Calculated properties

CuAlCl2Br2 (Cm) by PBE+D3(BJ) → lattice parameter along the a axis 12.04 Å, b-axis length 3.578 Å, unit cell dimension c 6.550 Å, calculated density 3.828 g/cm^3, average nearest-neighbor distance 2.402 Å, β angle of the conventional unit cell 98.96 deg
14H-SiC (P3m1) by DFT (PBE) → lattice parameter along the a axis 3.095 Å, unit cell dimension c 35.42 Å, calculated density 3.171 g/cm^3, average nearest-neighbor distance 1.895 Å, minimum pair distance r_min around Si sites 1.894 Å; vs observed: a = 3.08, c = 35.277 Å (diffraction); SiC (4H, P63mc): density = 3.208 g/cm³ (288 K)
WMoS3Te (P3m1), +3% isotropic strain within the (0001) plane by PBE+D3(BJ) → lattice parameter along the a axis 3.327 Å, unit cell dimension c 12.39 Å, calculated density 7.041 g/cm^3, average nearest-neighbor distance 2.482 Å, minimum first-shell distance around W 2.447 Å, longest center-to-vertex distance in the W coordination polyhedron 2.449 Å
rock-salt yttrium antimonide, at 1.5 GPa by DFT (PBEsol) → lattice parameter along the a axis 6.073 Å, calculated density 6.246 g/cm^3, average nearest-neighbor distance 3.037 Å, minimum first-shell distance around Y 3.037 Å, longest center-to-vertex distance in the Y coordination polyhedron 3.037 Å, (V − V_0)/V_0 -2.175 %; vs observed: YSb (Fm-3m) at ambient pressure: a = 6.165 Å (diffraction); YSb (cubic, Fm-3m) at ambient pressure: density = 5.97 g/cm³